Simulation summary

Compound	Space group	System	experiment	Theory	Remark	Result
AgBa4CuIn2O8	I4/mmm, #139	-	-	MACE-MPA-0 (machine-learned potential)	without LO-TO splitting	highest optical phonon frequency at Γ 674 cm^-1
Cu2HgS2Se2Sn	P1, #1	-	-	DFT-PBEsol	-	volume 22.5 A^3/atom
B2CaSe4	I4/m, #87	-	-	MS2	-	E_f -0.66 eV per atom
CoFe	Cmme, #67	-	CoFe (ordered CsCl type, Pm-3m): ordered moment 3.05 μB (for Fe, approximate)	revTPSS	-	DOS within ~0.2 eV of E_F 0.907 states/eV per atom; average band velocity magnitude at E_F 3.227 10⁵ m/s; spin polarization P close to the Fermi level -60.11 %; max. atomic spin moment m_s 2.460 Bohr magnetons
V2Cu3Ni3	Pmmm	-	-	PET-OMat-S (machine-learned potential)	doubtful: it relaxed to a cell whose proportions differ from the given one's by over 8%	volume 12.1 A^3/atom
GeIrTa	P-42m, #111	-	-	DFT-HSE06	doubtful: it includes the strain energy of another functional's geometry	E_f -0.54 eV per atom
LiNaS4SbSc	P2/m, #10	-	-	revTPSS	-	directional harmonic mean hole mass ⟨1/m_h*⟩⁻¹ 0.318 m0
HLiSn	P21/m, #11	-	-	BEEF-vdW	-	volume 17.9 A^3/atom
Mo2S4V	C2/m, #12	uniaxially strained by +1.2% along [001]	-	DFT-PBEsol	-	DOS within ~0.2 eV of E_F 0.547 states/eV per atom; spin polarization P close to the Fermi level -10.10 %; max. atomic spin moment m_s 1.276 Bohr magnetons; E(ε) − E(0) 1.185 meV/atom; σ_uniaxial (tensile > 0) 2.234 GPa
C7H5FO2	P21	-	-	r²SCAN+rVV10	-	E_f -0.38 eV per atom
BiRh6Sn3Sr	P-6m2, #187	-	-	DFT-PBEsol	-	volume 18.6 A^3/atom
AgCo	R-3m, #166	6 GPa	-	DFT-PBEsol	-	dilatation ΔV/V -3.472 %
Ba2Cu3FeGa10	Cm, #8	-	-	DFT-r2SCAN	-	lattice parameter along the a axis 10.99 Å; lattice constant b 7.066 Å; c 8.285 Å; D_calc 6.785 g/cm^3; mean nearest-neighbour distance 2.529 Å; lattice angle β of the conventional cell 112.0 deg
C4CrNb2Ti	C2/m, #12	-	-	MACE-MPA-0 (machine-learned potential)	-	bulk modulus B_0 285 GPa
Cl4Cs2O2U	C2/m, #12	(001) biaxial strain, ε = +2.25%	-	r²SCAN+D4	doubtful	directional harmonic mean hole mass ⟨1/m_h*⟩⁻¹ 5.664 m0
AlZn7	Fm-3m, #225	-	-	DFT-r2SCAN	-	D_calc 6.892 g/cm^3; mean nearest-neighbour distance 2.743 Å; lattice parameter along the a axis 7.759 Å; average of the 12 shortest interatomic distances from the Zn site 2.743 Å
In3NiAl3Ge2	P-62m	-	-	DFT-r2SCAN	-	DOS within ~0.2 eV of E_F 0.325 states/eV per atom
AgPS	Pnma, #62	sheared by +3% between the [010] and [100] axes	-	PET-OMAD-S (machine-learned potential)	-	E(ε) − E(0) 0.540 meV/atom; tangential stress 0.282 GPa
ClF3PdTl2	Amm2, #38	-	-	WC	-	wavenumber of the lowest-lying optical phonon at the Brillouin zone centre (negative if imaginary) 32.64 cm^-1
CoMoNi2Si5	Imm2, #44	-	-	WC	-	DOS within ~0.2 eV of E_F 0.550 states/eV per atom
Bi4Mg2Pt4TiZr	I-4, #82	in the Mg2ZrTiNi4Bi4 lattice	-	DFT-r2SCAN	-	mean nearest-neighbour distance 2.638 Å; average of the 8 shortest interatomic distances from the Pt site 2.671 Å
Co5Fe7NiPt	P4mm, #99	5 GPa	-	DFT-r2SCAN	-	lattice parameter along the a axis 2.804 Å; c 20.45 Å; D_calc 9.698 g/cm^3; mean nearest-neighbour distance 2.445 Å; minimum distance from Co to its nearest neighbors 2.417 Å; maximum distance from Co to its first-shell neighbors 2.835 Å
Nb6PbTi	Amm2, #38	in the TiNb6Ga lattice	-	DFT-r2SCAN	-	theoretical energy band gap 0.00 eV
3R-MoSe2	R3m	-1% uniaxial strain along [0001]	MoSe2 (3-layer polytype, R3m): optical gap 1.51 eV (nanostructure, 2 layers, photoluminescence)	LAK	-	theoretical energy band gap 1.08 eV